Within DFT (r2SCAN), rhombohedral Sc3SnS6 in R-3 (remark: without LO-TO splitting) is found to have a highest-frequency Γ mode without LO–TO splitting of 361 cm-1.
Within r2SCAN+U, perovskite HoMnO3 (remark: without LO-TO splitting) is found to have a highest-frequency Γ mode without LO–TO splitting of 626 cm-1. When HoMnO3 (Pnma) is measured, the highest zone-centre phonon is 615 cm⁻¹ (powder, polarized micro-Raman at room temperature).
tetragonal Lu2Ge2O7 in P41212 was studied in DFT (r2SCAN) (remark: without LO-TO splitting), where its highest-frequency Γ mode without LO–TO splitting equals 901 cm-1.
tetragonal Ba3Dy2O5Cl2 in I4/mmm was studied in DFT (r2SCAN) (remark: has imaginary modes; without LO-TO splitting), where its highest-frequency Γ mode without LO–TO splitting equals 691 cm-1.
rhombohedral YScIn2O6 in R3 was studied in DFT (r2SCAN) (remark: without LO-TO splitting), where its highest-frequency Γ mode without LO–TO splitting equals 611 cm-1.
Within r2SCAN+rVV10, BiIn2Te4 in P4/nnc (remark: without LO-TO splitting) is found to have a highest-frequency Γ mode without LO–TO splitting of 197 cm-1.
Within r2SCAN+U, orthorhombic MnAl2WO8 in Cmmm (remark: without LO-TO splitting) is found to have a highest-frequency Γ mode without LO–TO splitting of 895 cm-1.
Within DFT (r2SCAN), orthorhombic YMgInS4 in Imma (remark: without LO-TO splitting) is found to have a highest-frequency Γ mode without LO–TO splitting of 359 cm-1.
Within r2SCAN+rVV10, Zn4TeSe3 in P-43m (remark: without LO-TO splitting) is found to have a highest-frequency Γ mode without LO–TO splitting of 206 cm-1.
hexagonal Cs3Cr2Cl9 in P63/mmc was studied in r2SCAN+U+rVV10 (remark: without LO-TO splitting), where its highest-frequency Γ mode without LO–TO splitting equals 365 cm-1.
Lu2ZrO5 in Cmcm was studied in DFT (r2SCAN) (remark: without LO-TO splitting), where its highest-frequency Γ mode without LO–TO splitting equals 721 cm-1.
Within r2SCAN+U, tetragonal FeSc(AsO4)2 in I-4m2 (remark: without LO-TO splitting) is found to have a highest-frequency Γ mode without LO–TO splitting of 929 cm-1.
monoclinic C6H4HgN4S2 in C2/c was studied in r2SCAN+rVV10 (remark: without LO-TO splitting), where its highest-frequency Γ mode without LO–TO splitting equals 3181 cm-1.
Within DFT (r2SCAN), cubic TaW in Fd-3m (remark: without LO-TO splitting) is found to have a highest-frequency Γ mode without LO–TO splitting of 198 cm-1.
SrLaFeSnO6 in Pc was studied in r2SCAN+U (remark: without LO-TO splitting), where its highest-frequency Γ mode without LO–TO splitting equals 702 cm-1.
Within DFT (r2SCAN), monoclinic Lu2Si2O7 in C2/m (remark: without LO-TO splitting) is found to have a highest-frequency Γ mode without LO–TO splitting of 1106 cm-1.
Within r2SCAN+U, triclinic FeCrF5 in P-1 (remark: has imaginary modes; without LO-TO splitting) is found to have a highest-frequency Γ mode without LO–TO splitting of 712 cm-1.
Within r2SCAN+rVV10, anti-K2NiF4-type K4OBr2 (remark: without LO-TO splitting) is found to have a highest-frequency Γ mode without LO–TO splitting of 301 cm-1.
Within DFT (r2SCAN), Ruddlesden-Popper Sr2IrO4 (remark: without LO-TO splitting) is found to have a highest-frequency Γ mode without LO–TO splitting of 702 cm-1. Experimentally, it has a highest zone-centre phonon of 693 cm⁻¹ (layered perovskite (Ruddlesden-Popper n=1), single crystal, 50 K, Raman scattering).
MnHf(AsO4)2 in I-4m2 was studied in r2SCAN+U (remark: without LO-TO splitting), where its highest-frequency Γ mode without LO–TO splitting equals 927 cm-1.
Within DFT (r2SCAN), orthorhombic GaAlO3 in Pna21 (remark: without LO-TO splitting) is found to have a highest-frequency Γ mode without LO–TO splitting of 839 cm-1.
Sr5N2S2 in C2/m was studied in r2SCAN+rVV10 (remark: without LO-TO splitting), where its highest-frequency Γ mode without LO–TO splitting equals 386 cm-1.
rhombohedral Ba4AgF10 in R-3m was studied in PBEsol+U (remark: without LO-TO splitting), where its highest-frequency Γ mode without LO–TO splitting equals 431 cm-1.
Within r2SCAN+U, Rb2NaVOF5 in I4mm (remark: without LO-TO splitting) is found to have a highest-frequency Γ mode without LO–TO splitting of 927 cm-1.
MgInGaO4 in R3m was studied in DFT (r2SCAN) (remark: without LO-TO splitting), where its highest-frequency Γ mode without LO–TO splitting equals 669 cm-1.
Within r2SCAN+rVV10, rhombohedral Sb2TeS2 in R-3m (remark: has imaginary modes; without LO-TO splitting) is found to have a highest-frequency Γ mode without LO–TO splitting of 261 cm-1.
Within r2SCAN+rVV10, orthorhombic CsTbSiS4 in P212121 (remark: without LO-TO splitting) is found to have a highest-frequency Γ mode without LO–TO splitting of 571 cm-1.
Within DFT (r2SCAN), orthorhombic VAs in Cmcm (remark: without LO-TO splitting) is found to have a highest-frequency Γ mode without LO–TO splitting of 327 cm-1.
Within DFT (r2SCAN), tetragonal BaTiO3 (remark: has imaginary modes; without LO-TO splitting) is found to have a highest-frequency Γ mode without LO–TO splitting of 552 cm-1. Experiment gives BaTiO3 (P4mm) a highest zone-centre phonon of 515 cm⁻¹ (single crystal, Raman).
Within DFT (r2SCAN), trigonal Sc2Se3 in P-31c (remark: without LO-TO splitting) is found to have a highest-frequency Γ mode without LO–TO splitting of 313 cm-1.
tetragonal BaCa2SbP in P4mm was studied in r2SCAN+rVV10 (remark: without LO-TO splitting), where its highest-frequency Γ mode without LO–TO splitting equals 325 cm-1.
orthorhombic La2PtO4 in Cmce was studied in DFT (r2SCAN) (remark: without LO-TO splitting), where its highest-frequency Γ mode without LO–TO splitting equals 606 cm-1.